* K3RbGe2As4 (Cm), +2% uniaxial strain along [100]: r2SCAN meta-GGA cell length a 15.57 Å, b 6.573 Å, c-axis lattice parameter 7.108 Å, ρ 3.361 g/cc, mean nearest-neighbor separation 2.867 Å, shortest Rb–neighbor distance in the first coordination shell 3.509 Å
* M'-TaYO4 (P2/c), +1% isotropic strain within the (100) plane: r2SCAN meta-GGA cell length a 5.083 Å, b 5.514 Å, c-axis lattice parameter 5.358 Å, ρ 7.433 g/cc, mean nearest-neighbor separation 1.977 Å, shortest Y–neighbor distance in the first coordination shell 2.288 Å [lab value: TaYO4 (M' monoclinic, P2/c): density = 7.55 g/cm³ (lightly doped phosphor); TaYO4 (P2/c): a = 5.108 Å (powder XRD, on the paper's own axes)]
* tetragonal PtNb2 (I4/mcm), at 6 gigapascals: r2SCAN meta-GGA cell length a 6.333 Å, c-axis lattice parameter 5.166 Å, ρ 12.21 g/cc, mean nearest-neighbor separation 2.680 Å, shortest Nb–neighbor distance in the first coordination shell 2.728 Å, maximum first-shell bond length around niobium 2.729 Å
* alpha-HgS, +1.6% isotropic strain within the (11-20) plane: r2SCAN+D3(BJ) cell length a 4.219 Å, c-axis lattice parameter 9.702 Å, ρ 7.854 g/cc, mean nearest-neighbor separation 2.377 Å, shortest S–neighbor distance in the first coordination shell 2.376 Å, maximum first-shell bond length around sulfur 2.378 Å [lab value: unstrained HgS (alpha, P3121): density = 8.1 g/cm³ (298 K); unstrained HgS (cinnabar, P3121): a = 4.149, c = 9.495 Å (298 K, X-ray diffraction)]
* orthorhombic ZnHgCd2Se3S (Pmm2), +2.4% isotropic strain within the (001) plane: HSE06 hybrid DFT cell length a 4.294 Å, b 8.686 Å, c-axis lattice parameter 5.782 Å, ρ 5.849 g/cc, mean nearest-neighbor separation 2.541 Å, shortest Hg–neighbor distance in the first coordination shell 2.661 Å
* orthorhombic Zn2GeO4 (Imma): HSE06 hybrid DFT cell length a 5.869 Å, b 11.84 Å, c-axis lattice parameter 8.528 Å, ρ 5.993 g/cc, mean nearest-neighbor separation 1.871 Å, average distance between Ge and its 4 nearest neighbours 1.771 Å [lab value: Zn2GeO4 (R-3): density = 4.823 g/cm³]
* Sr2Sb2O7 (Imma), -2.4% biaxial strain in the (001) plane: r2SCAN meta-GGA cell length a 7.303 Å, b 10.15 Å, c-axis lattice parameter 7.841 Å, ρ 6.065 g/cc, mean nearest-neighbor separation 2.043 Å, shortest O–neighbor distance in the first coordination shell 1.935 Å [lab value: Sr2Sb2O7 (Imma): a = 7.456, b = 10.371, c = 7.686 Å (powder, on the paper's own axes)]
* rhombohedral Sn3PO4F3 (R3): r2SCAN meta-GGA cell length a 11.96 Å, c-axis lattice parameter 4.641 Å, ρ 4.406 g/cc, mean nearest-neighbor separation 1.834 Å [lab value: a = 11.854, c = 4.627 Å (single crystal, 295 K, single-crystal X-ray diffraction)]